Simulation summary

lacunar spinel Mo4GaSe8 by r²SCAN => electron effective mass m* 11.00 m_e
triclinic W2La2O9 (No. 2), substitutional niobium impurity at the tungsten site, 2i site at (0.34, 0.35, 0.8), under the growth conditions most favorable for the defect by r²SCAN with HSE06 band edges => midgap formation energy 0.65 eV
orthorhombic PtTi4C2 (No. 63) by r²SCAN => EFG V_zz (Pt) -27.7 ×10²¹ V/m², η of the EFG at Pt 0.86
Ir(001) on LaScO3(010) (orthorhombic perovskite structure) by r²SCAN+rVV10 (remark: this method failed a lab check: a work of adhesion's change between two substrates) => ideal work of separation 1.40 J m-2, work of adhesion (limited to the metal's work of cohesion) 1.40 J m-2, contact angle θ 127 °
hexagonal Al2InAu3Pd3 (No. 189) by r²SCAN => EFG V_zz (Au) 1.27 ×10²¹ V/m², η of the EFG at Au 0.86
Bi2O2Te (101)/LuTaO4 (010) by r²SCAN+rVV10 => interface dipole -0.27 eV
tetragonal SnAu2La2 (No. 127) by r²SCAN => EFG V_zz (Au) 21.5 ×10²¹ V/m², η of the EFG at Au 0.33
NiCu2Au2 (C2/m) by r²SCAN => EFG V_zz (Au) -2.41 ×10²¹ V/m², η of the EFG at Au 0.27, unsigned quadrupole coupling constant (QCC) of Au 31.9 MHz, Au NQR frequency ν_NQR (highest line) 16.1 MHz
triclinic Zn2HgK2H6 (No. 2) by r²SCAN => EFG V_zz (Hg) 5.92 ×10²¹ V/m², η of the EFG at Hg 0.43
Cu3NbSe4 (110)/AlGaAs2 (112) [zincblende (110)] by r²SCAN+rVV10 => ideal work of separation 0.72 J m-2, interface dipole 1.26 eV
TaN (11-20) [P-62m]/Cu2GeTe3 (010) by r²SCAN+rVV10 => contact potential difference Φ(TaN) − Φ(Cu2GeTe3) 0.48 eV
orthorhombic VAl2O5 (No. 63) by r²SCAN+U => T_C 12 K, T_MF 26 K, paramagnetic Curie–Weiss temperature 26 K, spin wave (SW) bandwidth W_SW 27 meV, spin-wave stiffness constant D 21 meV Å², micromagnetic exchange stiffness 0.10 pJ/m
cubic GaIrTiMg (No. 216), mobile electrons by HSE06 + SOC => peak τ-scaled power factor σS²/τ at 300 K 25 ×10¹⁰ W/(m K² s), peak τ-scaled power factor σS²/τ at 600 K 54 ×10¹⁰ W/(m K² s), peak τ-scaled power factor σS²/τ at 900 K 74 ×10¹⁰ W/(m K² s)
orthorhombic In2IrY6 (No. 38), Mössbauer hyperfine parameters of 193Ir by r²SCAN => nuclear quadrupole splitting of Ir 5.24 mm/s, EFG V_zz (Ir) 33.7 ×10²¹ V/m², η of the EFG at Ir 0.24
Hf2Ge (101) on a BaMg2Bi2 (0001) substrate by r²SCAN+rVV10 with HSE06 band edges (remark: this method failed a lab check: a barrier's change between two metals on one substrate) => Schottky barrier height for holes 0.12 eV
triclinic IrMgLa3 (No. 2), Mössbauer hyperfine parameters of 193Ir by r²SCAN => nuclear quadrupole splitting of Ir 4.67 mm/s, EFG V_zz (Ir) 27.2 ×10²¹ V/m², η of the EFG at Ir 0.85
rhombohedral Au2GeSb (No. 166), Mössbauer hyperfine parameters of 197Au by r²SCAN => nuclear quadrupole splitting of Au 0.12 mm/s, EFG V_zz (Au) 1.16 ×10²¹ V/m², η of the EFG at Au 0.00
trigonal SnAu6La2 (No. 164), Mössbauer hyperfine parameters of 197Au by r²SCAN => nuclear quadrupole splitting of Au -0.98 mm/s, EFG V_zz (Au) -9.00 ×10²¹ V/m², η of the EFG at Au 0.41
monoclinic IrRh2CoO8 (No. 10) by r²SCAN+U => EFG V_zz (Ir) -24.0 ×10²¹ V/m², η of the EFG at Ir 0.21, unsigned quadrupole coupling constant (QCC) of Ir 473 MHz, Ir NQR frequency ν_NQR (highest line) 238 MHz
tetragonal Al5IrZr (No. 123) by r²SCAN => EFG V_zz (Ir) 7.73 ×10²¹ V/m², η of the EFG at Ir 0.00
amorphous Bi60La25Nb15 oxide by r²SCAN (remark: a learned potential made the glass) => ε_s 25.734
cubic Ga16Ir7Zr6 (No. 225) by r²SCAN => lowest plasmon excitation energy 18.37 eV
α-V2O5 (No. 59), substitutional fluorine impurity at the oxygen site, Wyck. 4e, frac. coords [0.25, 0.1, 0.49] by DD-RSH-CAM (remark: further charges may be stable) => (+/0) charge transition level above the VBM 2.48 eV, (+/0) charge transition level below the CBM 2.00 eV
rhombohedral ScInB2O6 (No. 148), substitutional magnesium impurity at the indium site, growth conditions most conducive to defect formation by r²SCAN with HSE06 band edges (remark: further charges may be stable) => midgap formation energy -0.08 eV
cubic BaF2 (No. 225), substitutional lanthanum impurity at the barium site, growth conditions most conducive to defect formation by r²SCAN with HSE06 band edges (remark: further charges may be stable) => midgap formation energy -2.86 eV
orthorhombic In2BaSe2S2 (No. 66), mobile electrons by HSE06 + SOC => S (600 K, doping 1e+21 cm⁻³) -55 μV/K
NiAuI4 (C2/m) by HSE06 => theoretical lowest direct bandgap 0.90 eV
monoclinic CaMnP2O8 (No. 12) by r²SCAN + SOC => orbital magnetic moment of manganese with spins along [−0.35 0.09 1] -0.015 Bohr magnetons, orbital magnetic moment of manganese with spins along [1 −0.70 0.52] -0.016 Bohr magnetons
C6H16Cl4MnN2 (P21/m) by r²SCAN + SOC => magnetocrystalline anisotropy coefficient 0.0070 MJ/m³, E_MAE 0.013 meV per magnetic atom
ferroelectric orthorhombic HfO2, substitutional arsenic impurity at the hafnium site, growth conditions most conducive to defect formation by r²SCAN with HSE06 band edges => defect formation energy of the +1 charge state for E_F at the valence band edge -0.92 eV, defect formation energy of the 0 charge state for E_F at the valence band edge 1.86 eV, defect formation energy of the -1 charge state for E_F at the valence band edge 3.99 eV
cubic Ga4Sb3As (No. 215), antimony vacancy defect by DD-RSH-CAM => (+/-) charge transition level above the VBM 0.15 eV, (+/-) charge transition level below the CBM 0.32 eV
cuprostibite (Cu2Sb) by MS2 => formation energy -0.02 eV/atom; vs experimental value: formation enthalpy = -12 kJ/mol (thermochemical compilation)